SnHfS₄ [#164], -0.8% biaxial strain parallel to (0001)
functional: PBE+D3(BJ)
strain normal to the (0001) plane: 0.422 %

2H-elemental silicon, [11̄00] axis strained uniaxially by +0.5%
functional: DFT-PBEsol
remark: without LO-TO splitting
highest zone-center phonon: 502 cm-1
experiment: unstrained Si (4-layer polytype, P63/mmc): highest zone-centre phonon = 516 cm⁻¹ (powder, Raman at room temperature)